First-principles data

With DFT (r2SCAN), we obtain for K$_{4}$Zr$_{5}$O$_{12}$ (P-3m1) a ρ of 4.34 g/cm³, an energy relative to competing phases of -27 meV/atom and a cohesive energy of 6.32 eV atom⁻¹.

With hybrid DFT (HSE06), we obtain for Bi$_{3}$SbTe$_{6}$ (P2$_{1}$/m) a calculated E$_{g}$ (direct) of 1.00 eV and a calculated E$_{g}$^SOC of 0.52 eV.

With DFT (r2SCAN), we obtain for the (3-2-12) facet of β-Ba$_{3}$Y(BO$_{3}$)$_{3}$ an ionization energy of 5.03 eV.

Calculations on NbGe32Si31 (P-43m) with DFT (r2SCAN) yield a bulk modulus B of 83 GPa.

Calculations on K$_{2}$ZnTe$_{2}$ (Ibam) with hybrid DFT (HSE06) yield a calculated E$_{g}$ (direct) of 3.09 eV and a calculated E$_{g}$^SOC of 2.63 eV. Experiment gives K2ZnTe2 (Ibam) a band gap of 3.0 eV (powder, optical).

With hybrid DFT (HSE06), we obtain for Mn$_{3}$WO$_{6}$ (R3) a calculated E$_{g}$ (direct) of 2.94 eV.

Calculations on the (111) surface of MnZn2Ga (P4/mmm) with RPBE yield a DFT (RPBE) adsorption energy for H* of 0.01 eV, an OH adsorption energy (RPBE) of -0.14 eV and a RPBE-calculated ΔE$_{ads}$(H) − ΔE$_{ads}$(OH) of 0.14 eV.

With r2SCAN+rVV10, we obtain for NaSnO(AsO$_{4}$) (C2/c) a net magnetization of 0.00 Bohr magnetons per atom.

Calculations on Sr$_{4}$BiNbV$_{6}$O$_{22}$ (P1) with DFT (r2SCAN) yield a V/N of 14.0 Å³ per atom.

With DFT (r2SCAN), we obtain for the (100) facet of HfZr$_{5}$Si$_{4}$ (P4/m) a surface formation energy of 2.14 J/m2.

With DFT (r2SCAN), we obtain for BiZr2O2 (I4/mmm) a net magnetization of 0.00 Bohr magnetons per atom.

Calculations on ZnPtF6 (R-3) with DFT (r2SCAN) yield a formation energy from the elements of -1.96 eV atom⁻¹.

With the study of adsorption in BEEF-vdW (on RPBE's structures), we obtain for the (0001) facet of CuGeAsSe (R3m) a BEEF-vdW uncertainty in the adsorption energy of COOH of 0.29 eV, a BEEF-vdW ensemble standard deviation of E$_{ads}$(COOH) − E$_{ads}$(HCOO) of 0.15 eV and a BEEF-vdW uncertainty in the adsorption energy of HCOO of 0.33 eV.

With hybrid DFT (HSE06), we obtain for Ca$_{4}$Ti$_{3}$SnSi$_{4}$O$_{20}$ (P-1) a calculated band gap of 4.99 eV.

Calculations on Zn$_{4}$BeS$_{5}$ (I-4) with r2SCAN+rVV10 yield a bulk modulus B of 85 GPa.

Calculations on the H interstitial in In$_{2}$Te$_{5}$(I) (Cc) with r2SCAN+rVV10, against HSE06's band edges yield a depth of the deepest CTL from the closest band edge of 0.43 eV, a depth of the donor charge transition level from the CBM of 0.43 eV, an acceptor level above the VBM of 0.90 eV and an E$_{f}$(H_i⁺, E$_{F}$ = E$_{VBM}$) of 0.82 eV.